crystal & space group & system & method & result & measured \\
\hline
3R-AgInO2 & - & - & PET-OMat-S (machine-learned potential) & shear modulus (Hill average) 28.43 GPa; Young's modulus (Hill average) 78.29 GPa; elastic constant C11 153.6 GPa; elastic constant C12 62.03 GPa; elastic constant C13 71.71 GPa; elastic constant C33 268.0 GPa & - \\
InGaAlSb3 & Imm2 & - & PET-OMat-S (machine-learned potential) & shear modulus (Hill average) 23.06 GPa; Young's modulus (Hill average) 58.51 GPa; Poisson's ratio (Hill average) 0.269; Vickers hardness (empirical estimate) 3.482 GPa; longitudinal speed of sound in a polycrystal 3.835 km/s; transverse speed of sound in a polycrystal 2.156 km/s & - \\
Li2CdTa2O7 & I4/mmm, tetragonal & - & MACE-MPA-0 (machine-learned potential) & shear modulus (Hill average) 65.75 GPa; Young's modulus (Hill average) 166.4 GPa; elastic constant C11 317.2 GPa; elastic constant C12 84.07 GPa; elastic constant C13 68.23 GPa; elastic constant C33 116.6 GPa & - \\
ordered AlSb0.75P0.25 & P-43m, cubic & - & PET-OMAD-S (machine-learned potential) & shear modulus (Hill average) 29.60 GPa; Young's modulus (Hill average) 75.78 GPa; elastic constant C11 84.42 GPa; elastic constant C12 43.86 GPa; elastic constant C44 38.15 GPa; Poisson's ratio (Hill average) 0.280 & - \\
AsSb3STe5 & R3m, rhombohedral & - & MACE-MPA-0+D3(BJ) (machine-learned potential) & shear modulus (Hill average) 18.34 GPa; Young's modulus (Hill average) 47.94 GPa; elastic constant C11 74.29 GPa; elastic constant C12 27.51 GPa; elastic constant C13 33.05 GPa; elastic constant C33 45.83 GPa & - \\
MgCu2Se2 & P-4m2 & - & PET-MAD-S 1.6 (machine-learned potential) & shear modulus (Hill average) 26.25 GPa; Young's modulus (Hill average) 69.38 GPa; elastic constant C11 104.2 GPa; elastic constant C12 47.15 GPa; elastic constant C13 51.04 GPa; elastic constant C33 80.50 GPa & - \\
Co2NI & P3m1 & - & MACE-MPA-0 (machine-learned potential) & shear modulus (Hill average) 18.44 GPa; Young's modulus (Hill average) 49.32 GPa; elastic constant C11 87.22 GPa; elastic constant C12 60.09 GPa; elastic constant C13 26.57 GPa; elastic constant C33 69.05 GPa & - \\
HfTi2TaN4 & P3m1, trigonal & - & PET-OMAD-S (machine-learned potential) & shear modulus (Hill average) 145.7 GPa; Young's modulus (Hill average) 369.0 GPa; elastic constant C11 486.2 GPa; elastic constant C12 163.2 GPa; elastic constant C13 141.6 GPa; elastic constant C33 503.5 GPa & - \\
CSi5 & P3m1, trigonal & - & GFN1-xTB (tight binding) & shear modulus (Hill average) 44.22 GPa; Young's modulus (Hill average) 114.3 GPa; elastic constant C11 137.3 GPa; elastic constant C12 69.81 GPa; elastic constant C13 51.62 GPa; elastic constant C33 215.4 GPa & - \\
ordered Sc0.5Al0.25Ga0.25N & P-1, triclinic & P-1-type order, 80% pairs of dissimilar atoms & PET-OMat-S (machine-learned potential) & shear modulus (Hill average) 130.1 GPa; Young's modulus (Hill average) 320.4 GPa; highest zone-centre vibration of the computed cell 683.7 cm⁻¹; energy relative to the Cm order 4.031 meV/atom; Poisson's ratio (Hill average) 0.232; longitudinal speed of sound in a polycrystal 8.781 km/s & - \\
Fe5Co6Pt2Ni & P4mm & - & PET-OMat-S (machine-learned potential) & shear modulus (Hill average) 70.43 GPa; Young's modulus (Hill average) 187.2 GPa; elastic constant C11 233.1 GPa; elastic constant C12 148.2 GPa; elastic constant C13 166.3 GPa; elastic constant C33 215.6 GPa & - \\
MnFe3PdNi3 & P4mm, tetragonal & - & PET-OMat-S (machine-learned potential) & shear modulus (Hill average) 73.29 GPa; Young's modulus (Hill average) 193.4 GPa; elastic constant C11 288.4 GPa; elastic constant C12 65.90 GPa; elastic constant C13 160.4 GPa; elastic constant C33 284.6 GPa & - \\
AlN & - & constrained to the GaN lattice & PBE & shear modulus (Hill average) 113.7 GPa; Young's modulus (Hill average) 262.7 GPa; elastic constant C11 298.0 GPa; elastic constant C12 61.97 GPa; elastic constant C13 34.69 GPa & unstrained AlN (P63mc): shear modulus 135 GPa (isotropic average of measured elastic constants), Young's modulus 320 GPa (ceramic, hot isostatically pressed), C12 149 GPa, C13 100 GPa; unstrained AlN (wurtzite, P63mc): C11 410 GPa (300 K) \\
ZrGeSi2O8 & P1, triclinic & - & MACE-MPA-0+D3(BJ) (machine-learned potential) & shear modulus (Hill average) 18.51 GPa; Young's modulus (Hill average) 36.48 GPa; highest zone-centre vibration of the computed cell 1047 cm⁻¹; energy relative to the C2 order with 100% unlike pairs -4.669 meV/atom & - \\
ordered ScIn0.5Ga0.5O3 & P-3m1, trigonal & - & SevenNet-l3i5 (machine-learned potential) & shear modulus (Hill average) 42.26 GPa; Young's modulus (Hill average) 116.1 GPa; elastic constant C11 223.7 GPa; elastic constant C12 181.2 GPa; elastic constant C13 82.55 GPa; elastic constant C33 247.5 GPa & - \\
WPt2Si3 & Pmc2_1, orthorhombic & - & PET-OMat-S (machine-learned potential) & shear modulus (Hill average) 88.39 GPa; Young's modulus (Hill average) 229.6 GPa; Poisson's ratio (Hill average) 0.299; longitudinal speed of sound in a polycrystal 5.046 km/s; transverse speed of sound in a polycrystal 2.703 km/s; elastic Debye temperature 363.9 K & - \\